DFT-r2SCAN predicts that rock-salt TiN in Fm-3m (-2% biaxial strain in the (111) plane) has an average DOS within approximately ±0.2 eV of the Fermi level of 0.393 states/eV per atom, a mean magnitude of the group velocity on the Fermi surface of 7.419 10⁵ m/s, an energy relative to the unstrained structure of 14.41 meV atom⁻¹ and a mean in-plane stress σ_∥ (positive = tensile) of -12.78 GPa.
DFT-PBEsol gives MgAgCl3 in P-31m (+1.2% biaxial strain in the (11-20) plane) a static dielectric constant of 6.7.
DFT-PBEsol gives ordered K0.5Na0.5InSi in P4mm (remark: doubtful) an average DOS within approximately ±0.2 eV of the Fermi level of 0.176 states/eV per atom.
DFT-HSE06 predicts that rutile-type IrO2 (-1% uniaxial strain along [100]) has a mean atomic volume of 10.4 Å³/atom. Measurements on unstrained IrO2 (P42/mnm) find a volume of 10.68 Å³/atom (diffraction).
DFT-r2SCAN gives Ba2MgAgAu4Zn4 in C2/m a D_calc of 9.040 g/cm³, a mean nearest-neighbour distance of 2.797 angstrom, an a of 17.00 angstrom, a b-axis length of 4.505 angstrom, a unit-cell parameter c of 7.875 angstrom and a β angle of the conventional unit cell of 117.5 deg.
DFT-PBEsol predicts that MgSc2HfO6 in R-3 has a lowest optical phonon frequency at Γ (imaginary shown as negative) of 130.5 cm⁻¹, a one-third of the trace of the high-frequency dielectric tensor of 4.158, an average lattice thermal conductivity at 300 K of 8.681 W/(m·K), a basal-plane (⊥ c) lattice thermal conductivity at T = 300 K of 10.58 W/(m·K), a lattice thermal conductivity in the c direction at 300 K of 4.877 W/(m·K) and an isotropic average of the lattice thermal conductivity tensor at 300 K in the absence of isotopic disorder of 8.713 W/(m·K).
DFT-r2SCAN predicts that VFe3 in Pm-3m (remark: doubtful) has an a of 3.632 angstrom, a D_calc of 7.571 g/cm³, a mean nearest-neighbour distance of 2.568 angstrom, a minimum first-shell distance around V of 2.568 angstrom and a distance from vanadium to the furthest atom in its first coordination sphere of 2.568 angstrom.
PBEsol+SOC predicts that BaCaGa in I4mm (remark: doubtful: it includes the strain energy of another functional's geometry) has a ΔH_f of -0.29 eV per atom.